First-principles data

Crystal  Space group  System  Theory  Remark  Result  measured
AsPt<sub>2</sub>Sb  P-6m2  -  r²SCAN  doubtful: the average over energy may be far from the value at the Fermi level itself, and can even change the other way  electronic density of states near the Fermi level (within about 0.2 eV) 0.448 states/eV per atom  -
NiAs-type FeS  -  at the lattice parameters of FeSe  MS2  -  electronic density of states near the Fermi level (within about 0.2 eV) 1.281 states/eV per atom; spin polarisation near the Fermi level -43.51 %; largest on-site spin moment 3.209 Bohr magnetons  unstrained FeS (NiAs type, P63/mmc): ordered moment = 4 μB (for Fe)
intermetallic AgIn  Pm-3m  at the lattice parameters of AgCd  r²SCAN  -  electronic density of states near the Fermi level (within about 0.2 eV) 0.347 states/eV per atom; average band velocity magnitude at E<sub>F</sub> 12.37 10⁵ m/s; elastic stiffness constant C<sub>11</sub> 98.01 GPa; elastic stiffness constant C<sub>12</sub> 119.8 GPa; elastic stiffness constant C<sub>44</sub> 8.23 GPa  -
BiP<sub>3</sub>Se<sub>2</sub>Te<sub>4</sub>  Imm2  pressurized to 6 GPa  vdW-DF-C09  -  electronic density of states near the Fermi level (within about 0.2 eV) 0.507 states/eV per atom  -
platinum nickel silicide PtNiSi<sub>2</sub>  Pmc2<sub>1</sub>  uniaxial [010] strain of +3.6%, laterally clamped  SCAN  -  electronic density of states near the Fermi level (within about 0.2 eV) 0.281 states/eV per atom  -
rocksalt CrN  Fm-3m  -  r²SCAN  not the ground state  electronic density of states near the Fermi level (within about 0.2 eV) 0.298 states/eV per atom; average band velocity magnitude at E<sub>F</sub> 2.767 10⁵ m/s; spin polarisation near the Fermi level 72.98 %; largest on-site spin moment 2.871 Bohr magnetons  ordered moment = 2.4 μB (for Cr, in the orthorhombic phase below the Néel point, by neutron diffraction)
PbTaNb2O6  Amm2  -  RPBE  doubtful  electronic density of states near the Fermi level (within about 0.2 eV) 0.319 states/eV per atom  -
MoW3  P2/m  -  r2SCAN+rVV10  -  electronic density of states near the Fermi level (within about 0.2 eV) 0.421 states/eV per atom; average band velocity magnitude at E<sub>F</sub> 8.098 10⁵ m/s  -
hafnium zirconium nitride HfZr<sub>3</sub>N<sub>4</sub>  C2/m  uniaxial [010] strain of +2.4%, laterally clamped  r²SCAN  -  electronic density of states near the Fermi level (within about 0.2 eV) 0.315 states/eV per atom; strain energy E<sub>s</sub> 9.427 meV per atom; uniaxial stress σ (positive in tension) 10.54 GPa  -
CHf<sub>2</sub>N<sub>3</sub>W<sub>2</sub>  P-6m2  -  PBEsol  -  electronic density of states near the Fermi level (within about 0.2 eV) 0.447 states/eV per atom  -
Fe3Ni3AsP2  Pm  -  PBE  -  electronic density of states near the Fermi level (within about 0.2 eV) 0.685 states/eV per atom; spin polarisation near the Fermi level -66.04 %; largest on-site spin moment 1.874 Bohr magnetons  -
Ni3In2Sb2  Cm  -1.5% biaxial strain in the (010) plane  r²SCAN  -  electronic density of states near the Fermi level (within about 0.2 eV) 0.448 states/eV per atom  -